Calculations on ordered SnSSe0.5Te0.5 in P1, triclinic with HISS yield a theoretical E_gap of 0.6 eV.
Calculations on antiperovskite Sc3SnC with M06-SX yield an electronic density of states near the Fermi level (within about 0.4 eV) of 0.347 states/eV per atom.
With r²SCAN, we obtain for La2Ni3Ge in P-6m2 (+0.5% biaxial strain in the (0001) plane) an electronic density of states near the Fermi level (within about 0.2 eV) of 0.651 states/eV per atom, an energy relative to the unstrained structure of 0.574 meV atom⁻¹ and an average of the two in-plane principal stresses (tension taken as positive) of 0.866 GPa.
With MN12-SX, we obtain for HgZnSe2 in Cm a theoretical lowest direct band-gap energy E_dir of 0.830 eV.
Calculations on InAl2NSb2 in Cm with GGA-PBEsol yield an average volume per atom of 22 Å^3/atom.
With PET-OMat-S (machine-learned potential), we obtain for Ta3Nb4 in I4/mmm, tetragonal a lowest zone-center optical phonon frequency (negative if imaginary) of 27.22 cm⁻¹.
With GGA-PBEsol, we obtain for HfWSi in Pnma, orthorhombic an electronic density of states near the Fermi level (within about 0.4 eV) of 0.402 states/eV per atom.
With SOGGA, we obtain for MoSe3 in P21/c, monoclinic a theoretical E_gap of 0.0 eV.
Calculations on BaCuGe3 in I4mm with HSE06 yield a formation enthalpy of -0.4 eV atom⁻¹.
Calculations on TaWV2S8 in Pmm2, orthorhombic (+2.4% (010) biaxial strain) with HSE06+D3(BJ) yield an electronic density of states near the Fermi level (within about 0.4 eV) of 0.109 states/eV per atom, an electron spin polarization in an energy window around E_F of -3.68 %, a maximum atom-resolved spin moment of 1.448 Bohr magnetons, an energy relative to the unstrained structure of 15.91 meV atom⁻¹ and an average of the two in-plane principal stresses (tension taken as positive) of 5.941 GPa.
Calculations on PtAu5 in Cmmm with r²SCAN (remark: without LO-TO splitting) yield a highest-frequency Γ mode without LO–TO splitting of 150 cm⁻¹.
With N12, we obtain for BaNiZn in P63/mmc an electronic density of states near the Fermi level (within about 0.2 eV) of 0.506 states/eV per atom.
Calculations on Sc3Zr2TiCo6 in Cmmm with r²SCAN (remark: doubtful) yield an electronic density of states near the Fermi level (within about 0.4 eV) of 0.413 states/eV per atom, an electron spin polarization in an energy window around E_F of 49.12 %, an ω_max(Γ) of the simulation cell of 286.9 cm⁻¹, a maximum atom-resolved spin moment of 1.280 Bohr magnetons and a mixing enthalpy with respect to P4/mmm ScTiCo2 and P4/mmm ScZrCo2 of 10.56 meV atom⁻¹.
Calculations on HfPtNiGa in F-43m with r²SCAN yield an average volume per atom of 15 Å^3/atom.
With PET-OMat-S (machine-learned potential), we obtain for B5PAs2Sb2 in Imm2, orthorhombic an incompressibility of 117 GPa.
Calculations on Ni2CuAl in Pmmm, orthorhombic with PET-OMAD-S (machine-learned potential) yield an incompressibility of 172 GPa.
Calculations on Zr8LiPdAg2 in I4/mmm, tetragonal (applied [100]–[001] shear of +3%) with r²SCAN yield a mean nearest-neighbour distance of 2.928 Å, a shortest Zr–X distance (X in the first shell) of 2.881 Å and a longest center-to-vertex distance in the Zr coordination polyhedron of 3.256 Å.
Calculations on Cs2AgCl7 in I4/mmm, tetragonal with HSE06 yield a theoretical lowest direct band-gap energy E_dir of 1.803 eV.
With TASK, we obtain for FeRh2In in P4/mmm (at 6 GPa) an electronic density of states near the Fermi level (within about 0.2 eV) of 0.563 states/eV per atom, a mean magnitude of the group velocity on the Fermi surface of 3.376 10⁵ m/s, an electron spin polarization in an energy window around E_F of -46.14 % and a maximum atom-resolved spin moment of 3.575 Bohr magnetons.
With MGGAC, we obtain for ordered AgI0.75Br0.25 in I-42m, tetragonal a m_e* of 0.26 mₑ.
Calculations on DyCoSi3 in I4mm, tetragonal with MACE-MPA-0 (machine-learned potential) yield a lowest zone-center optical phonon frequency (negative if imaginary) of 104.2 cm⁻¹.
Calculations on Sc3InS in Pm-3m, cubic with r²SCAN yield an electronic density of states near the Fermi level (within about 0.2 eV) of 0.521 states/eV per atom, a Drude plasma energy ħω_p averaged over directions of 2.878 eV and a bulk resistivity × MFP, directional mean of 23.10 10⁻¹⁶ Ω m².
Calculations on TiCu2 in P6/mmm, hexagonal with r²SCAN yield a formation enthalpy of -0.1 eV atom⁻¹.
Calculations on wurtzite GaP in P63mc with HSE06 (remark: doubtful: it includes the strain energy of another functional's geometry) yield a formation enthalpy of -0.5 eV atom⁻¹. Measurements on GaP (F-43m) find a formation enthalpy of -103.2 kJ/mol (298 K, tin solution calorimetry).
Calculations on CsBi2F7 in Cmmm, orthorhombic with SOGGA (remark: doubtful) yield a m_e* of 0.58 mₑ.
Calculations on ordered In0.4Sc0.2Al0.4N in R3m, rhombohedral with GGA-PBEsol (remark: doubtful) yield a direction-averaged optical dielectric constant of 6.414 and a n_avg (long-wavelength limit, mean over directions) of 2.533.
Calculations on NaLiTeO4 in I-4, tetragonal (uniaxial strain ∥ [110]: +2.4%, transverse dimensions constant) with evGW0@r2SCAN yield a theoretical E_gap of 6.8 eV.
With GGA-PBEsol, we obtain for K2O in Pnma an average volume per atom of 20 Å^3/atom. In the lab, K2O (Fm-3m) shows a volume of 22.22 Å³/atom (diffraction).
With r²SCAN, we obtain for Cd2HgSe3 in P3m1 (remark: doubtful: two programs disagree under PBEsol) a c-axis κ_lat at room temperature of 1.286 W/m·K.
Calculations on BaPt3 in R-3m, rhombohedral with GGA-PBEsol yield an elastic tensor component C33 of 130.0 GPa, an elastic tensor component C44 of 4.12 GPa, a Drude plasma energy ħω_p averaged over directions of 5.315 eV, an ω_p (basal plane) of 6.420 eV, a c-axis Drude plasma frequency of 1.517 eV and a bulk resistivity × MFP, directional mean of 12.62 10⁻¹⁶ Ω m².
With AM05, we obtain for NaLa2TlTe4 in P2/m a formation enthalpy of -1.2 eV atom⁻¹.
With GGA-PBEsol, we obtain for K3Cu3Sb2 in R-3m (remark: doubtful) a m_e* of 0.38 mₑ.